Computed values

Task: estimate the r²SCAN result for copper (+1% biaxial strain in the (001) plane).
Answer: calculated band gap 0.00 eV
In experiments on unstrained Cu (Fm-3m), the band gap is 0 eV (a metal, no gap).

Q: What does HSE06@PBE give for rhombohedral AlGaO3 (space group R3c, rhombohedral) (+1.6% biaxial strain in the (0001) plane, other dimensions held)?
A: The calculated band gap is 4.93 eV.
Experimentally, AlGaO3 (alloy, R-3c) has a band gap of 6.45 eV (film, XPS energy-loss onset).

Task: estimate the HSE06@PBE result for orthorhombic zinc silicon nitride (space group Pna21, orthorhombic) (+6.75% shear strain between [010] and [001]).
Answer: calculated band gap 4.49 eV

Q: What does PBE give for HfSiO4 (space group F-43m) (on the lattice of GeSiO4)?
A: The calculated band gap is 4.94 eV.
As measured, unstrained HfSiO4 (amorphous) has a band gap of 6.0 eV.

Task: estimate the HSE06@PBE result for cubic TaK2SbO6 (space group Fm-3m, cubic) (at 9 GPa).
Answer: calculated band gap 4.72 eV

Task: estimate the HSE06@PBE result for monoclinic ZnCd2CaO4 (space group Pm, monoclinic) (Pm order with 62% unlike pairs).
Answer: calculated band gap 2.07 eV

Q: What does rSCAN give for monoclinic ordered Al0.5Ga1.5O3 (space group Cm, monoclinic)?
A: The calculated band gap is 3.35 eV.
Experiment gives Al0.5Ga1.5O3 (alloy, monoclinic beta, C2/m) a band gap of 5.15 eV (film, XPS energy loss onset).

Q: What does r2SCANh give for titanium dioxide-B?
A: The calculated band gap is 3.99 eV.
As measured, TiO2 (C2/m) has a band gap of 3.0 eV (TiO2 (B), n-type).